Computed values

Crystal; Symmetry; System; Theory; Remark; Result; experimental value
Ti6PtIn; Pm-3, no. 200; at 3 GPa; PBEsol; -; density of states N(E) averaged over approximately E_F ± 0.2 eV 1.188 states/eV per atom; -
VFeAs2; Pmc2_1, no. 26; -; HSE06; -; net spin moment 0.81 Bohr magnetons per atom; -
Mg2ZnSn3O6; Cm; -; HSE06; -; V/N 16.6 A^3/atom; -
Cs3NbO8; I-42m, no. 121; at the lattice parameters of Rb3NbO8; MACE-MPA-0 (machine-learned potential); -; "elastic stiffness coefficient c44 13.49 GPa; Poisson's ratio from the Hill-averaged bulk and shear moduli 0.354; longitudinal acoustic velocity (polycrystalline average) 4.071 km/s; speed of sound (shear waves, polycrystal) 1.937 km/s; θ_D from the mean sound velocity 248.9 K"; -
CuTa2O6; P-421m; -; PBEsol+SOC; -; net spin moment 0.11 Bohr magnetons per atom; -
Ba6Ni5S15; R32, no. 155; -; HSEsol; doubtful: a missing or small moment may come from starting with too little spin, or none; calculated band gap E_g 0.00 eV; -
C10H6O6; C2/c, no. 15; -; r²SCAN+D3(BJ); doubtful: two programs disagree under rVV10; "b 6.675 Å; minimum first-shell coordination distance d_min of H 1.010 Å"; a = 13.226, b = 6.747, c = 10.358 Å (296 K, X-ray diffraction, on the paper's own axes)
C10H8N2O2Te; P-1, no. 2; -; rVV10; -; V/N 10.5 A^3/atom; -